fcc cobalt by r²SCAN → electronic density of states near the Fermi level (within about 0.2 eV) 0.642 states/eV per atom, average electron speed at the Fermi level 5.466 10⁵ m/s, spin polarisation in the vicinity of the Fermi level -60.40 %, Hill shear modulus 110.0 GPa, isotropic Young's modulus in the Voigt–Reuss–Hill (VRH) scheme 281.5 GPa, elastic constant C$_{11}$ 288.7 GPa; vs experimental value: Young's modulus 199.7 GPa (β (fcc), 298 K), C11 225 GPa (298 K); Co (P63/mmc): shear modulus 80 GPa (298 K)
NbOTe [Pmn21] by GGA-PBEsol → electronic density of states near the Fermi level (within about 0.2 eV) 0.628 states/eV per atom
NbV$_2$MoSe$_6$ [R3, no. 146] by GGA-PBEsol (remark: doubtful) → electronic density of states near the Fermi level (within about 0.2 eV) 0.688 states/eV per atom, spin polarisation in the vicinity of the Fermi level 20.44 %, max. atomic spin moment m$_s$ 1.254 μB
FeCoB2 [P21/m], +2% uniaxial strain along [100] by GGA-PBE → electronic density of states near the Fermi level (within about 0.2 eV) 0.641 states/eV per atom, spin polarisation in the vicinity of the Fermi level -66.95 %, max. atomic spin moment m$_s$ 1.113 μB, strain energy per atom 2.940 meV/atom, σ$_{uniaxial}$ (tensile > 0) 5.988 GPa
L10 CoPt [P4/mmm, no. 123], under 4.5 GPa by GGA-PBEsol → electronic density of states near the Fermi level (within about 0.2 eV) 1.086 states/eV per atom, average electron speed at the Fermi level 3.951 10⁵ m/s, spin polarisation in the vicinity of the Fermi level -60.08 %, max. atomic spin moment m$_s$ 1.794 μB, direction-averaged Drude plasma frequency 7.166 eV, intraband plasma frequency ω$_p$ (E ∥ ab) 7.385 eV; vs experimental value: CoPt (P4/mmm): ordered moment 1.7 μB (for Co, on a powder)
TaMo$_5$ [P2/m, no. 10] by r²SCAN+rVV10 → electronic density of states near the Fermi level (within about 0.2 eV) 0.464 states/eV per atom
NiAgIn$_4$ [I422, no. 97], +0.5% (001) biaxial strain by RPBE → electronic density of states near the Fermi level (within about 0.2 eV) 0.495 states/eV per atom
ordered Ge$_{0.5}$Si$_{1.5}$C$_3$ [Cm, no. 8], +2.4% (010) biaxial strain by GGA-PBE → electronic density of states near the Fermi level (within about 0.2 eV) 0.171 states/eV per atom, strain energy per atom 11.03 meV/atom, direction-averaged in-plane stress σ$_{ip}$ (positive for tension) 8.761 GPa
Ba$_2$SiVS$_6$ [P-3m1, no. 164] by AM05 → electronic density of states near the Fermi level (within about 0.2 eV) 0.382 states/eV per atom, spin polarisation in the vicinity of the Fermi level 95.41 %, max. atomic spin moment m$_s$ 1.002 μB
LiAg [R-3m] by GGA-PBE → electronic density of states near the Fermi level (within about 0.2 eV) 0.329 states/eV per atom, average electron speed at the Fermi level 10.23 10⁵ m/s
NaGaOSe [Pmm2, no. 25], under 2 GPa by PBE+D3(BJ) → electronic density of states near the Fermi level (within about 0.2 eV) 0.293 states/eV per atom
ScBN$_2$ [P-6m2, no. 187], in the unit cell of AlBN$_2$ by LDA+SOC → electronic density of states near the Fermi level (within about 0.2 eV) 0.454 states/eV per atom, average electron speed at the Fermi level 2.597 10⁵ m/s
ScBP$_2$ [P-3m1, no. 164], -0.75% [0001] uniaxial strain by PBE+D3(BJ) → electronic density of states near the Fermi level (within about 0.2 eV) 0.460 states/eV per atom, strain energy per atom 0.624 meV/atom, σ$_{uniaxial}$ (tensile > 0) -2.062 GPa
2H-gold, -0.8% (11-20) biaxial strain by PBE+D3 → electronic density of states near the Fermi level (within about 0.2 eV) 0.308 states/eV per atom, average electron speed at the Fermi level 12.13 10⁵ m/s, direction-averaged in-plane stress σ$_{ip}$ (positive for tension) 0.002 GPa
B31 nickel monosilicide, applied [100]–[010] shear of +3.38% by GGA-PBEsol → electronic density of states near the Fermi level (within about 0.2 eV) 0.288 states/eV per atom
LuYNi4Si4 [C2/m], +0.75% biaxial strain in the (001) plane by GGA-PBE → electronic density of states near the Fermi level (within about 0.2 eV) 0.643 states/eV per atom, strain energy per atom 1.503 meV/atom, direction-averaged in-plane stress σ$_{ip}$ (positive for tension) 2.029 GPa